Simulation summary

Q: What does DFT (r2SCAN) give for O1 Ti4 Zn2 [No. 227]?
A: The elastic shear modulus is 72 GPa and the Young's modulus E is 187 GPa.

Q: What does DFT (r2SCAN) give for O7 Ti2 W1 [No. 12]?
A: The formation energy from the elements is -2.85 eV atom⁻¹.

Task: estimate the r²SCAN+rVV10 result for O4 Ta1 V1 [No. 13].
Answer: V/N 10.8 Å³ per atom

Task: estimate the DFT (r2SCAN) result for the (001) face of K1 S6 Sc4 [No. 10].
Answer: work function φ 1.19 eV

Task: estimate the DFT (r2SCAN) result for Cr20 K1 S32 [No. 8].
Answer: degree of elongation of the equilibrium particle shape 1.51, Wulff shape flatness 5.91, proportion of the equilibrium particle surface occupied by the dominant facet type 77 % and formation energy at a particle size of 5 nm -0.933 eV atom⁻¹

Q: What does hybrid DFT (HSE06) give for Bi6 Mg1 O20 P4 [No. 2]?
A: The V/N is 13.7 Å³ per atom.

Q: What does DFT (r2SCAN) give for the (102) surface of Ga32As8P23N [I222]?
A: The surface energy per unit area is 1.04 J m⁻².

Task: estimate the DFT (r2SCAN) result for Ge1 O6 Ti2 [No. 2].
Answer: crystal density 3.64 g/cm³, decomposition energy (negative if stable) 69 meV/atom and crystal binding energy relative to isolated atoms 6.12 eV atom⁻¹

Q: What does DFT (r2SCAN) give for the (02$\bar{2}$1) face of Co3 Mn1 Ta2 [No. 166]?
A: The surface energy per unit area is 2.85 J m⁻².

Task: estimate the DFT (r2SCAN) result for interstitial He in Hf9N10 [P-1].
Answer: binding energy for single-He insertion -0.73 eV, partial atomic volume of a single added He atom 1.5 Å³ and net cell magnetic moment change ΔM for one added He atom 0.00 μB

Q: What does r²SCAN+rVV10 give for MgSn5Si4Te12 [P312]?
A: The net magnetic moment μ is 0.00 μB/atom.

Task: estimate the RPBE result for the (01-12) surface of Pd20Te7 [R-3].
Answer: RPBE adsorption energy of C 2.41 eV

As measured, Ga1 In1 O5 Zn2 (P63/mmc) has a band gap of 3.23 eV (powder, optical gap).
Q: What does DD-RSH-CAM with spin-orbit coupling give for Ga1 In1 O5 Zn2 [No. 194]?
A: The calculated bandgap is 4.48 eV.

Q: What does DFT (r2SCAN) give for Hf2 N3 Na1 [No. 194]?
A: The B$_0$ is 146 GPa.

Task: estimate the HSEsol result for Mg11InSe8S4 [P1].
Answer: bandgap calculated with spin–orbit coupling (SOC) 1.27 eV and decomposition energy (negative if stable) 85 meV/atom

Task: estimate the RPBE result for the (100) face of pyrite-type palladium diarsenide (remark: on (100), nearest to As, at a higher saddle than the lowest, with the bond at 1.33 Å).
Answer: DFT-RPBE transition state energy for dissociative chemisorption of O$_2$ 0.10 eV

Task: estimate the DFT (r2SCAN) result for Al8 Mn5 [No. 87].
Answer: crystal density 4.46 g/cm³, decomposition energy (negative if stable) 44 meV/atom, crystal binding energy relative to isolated atoms 3.69 eV atom⁻¹ and total density of states (TDOS) at E$_F$ 0.38 per eV per atom

Task: estimate the DFT (PBEsol) result for the (310) face of N4 Ti5 [No. 87].
Answer: surface energy per unit area 1.81 J m⁻²

Q: What does RPBE give for Li2Pt2In [R-3m]?
A: The DFT-RPBE CO adsorption energy is -1.28 eV.

Task: estimate the LDA against the same mixture relaxed again result for Sn2 Ta6 W5 [No. 123] (compare: mixture).
Answer: LDA decomposition energy (compound minus competing-phase mixture) 25 meV/atom

Q: What does hybrid DFT (HSE06) give for delafossite CuCoO$_2$ [No. 166]?
A: The calculated E$_g$^dir is 3.25 eV.

Q: What does DFT (r2SCAN) give for Be1 Ge1 Ni2 [No. 225]?
A: The crystal density is 7.88 g/cm³, the decomposition energy (negative if stable) is 82 meV/atom, the crystal binding energy relative to isolated atoms is 4.53 eV atom⁻¹ and the total density of states (TDOS) at E$_F$ is 0.42 per eV per atom.

Q: What does DFT (r2SCAN) give for the (2$\bar{1}$$\bar{1}$6) face of Hf1 Pd1 S6 Ti2 [No. 148]?
A: The surface energy per unit area is 0.43 J m⁻².

Task: estimate the hybrid DFT (HSE06) result for Cs1 Ir1 O8 S2 [No. 147].
Answer: V/N 15.3 Å³ per atom

Task: estimate the the study of doping limits (r²SCAN, against HSE06's band edges) result for Ga1 O12 Ti3 Tl9 [No. 1].
Answer: p-type pinning level E$_{pin}$ − E$_{VBM}$ 0.97 eV, n-type doping limit below the conduction band minimum 0.83 eV and doping limit (lesser of n-type and p-type) 0.83 eV

Task: estimate the hybrid DFT (HSE06) result for F1 H1 Mg9 O11 Zn2 [No. 166].
Answer: calculated bandgap 4.38 eV

Q: What does DFT (r2SCAN) give for Sr15Co2Sc2Ti6O35 [P1] (remark: the magnetic order is undecided)?
A: The net magnetic moment μ is 0.07 μB/atom.

Q: What does DFT (r2SCAN) give for KBa2HfTaO7 [P4/mmm]?
A: The V/N is 15.3 Å³ per atom.

Task: estimate the r²SCAN+rVV10 result for Ba3 P2 S7 [No. 173].
Answer: B$_0$ 25 GPa

Q: What does r²SCAN+rVV10 give for As7 Cs7 S14 Se1 Si1 [No. 1]?
A: The V/N is 31.7 Å³ per atom.

Q: What does DFT (r2SCAN) give for NaAg7MnGa7O8S8 [P1] (remark: the magnetic order is undecided)?
A: The net magnetic moment μ is 0.12 μB/atom.

Q: What does DFT (r2SCAN) give for Ruddlesden-Popper Sr$_3$Hf$_2$O$_7$ [No. 36]?
A: The net magnetic moment μ is 0.00 μB/atom.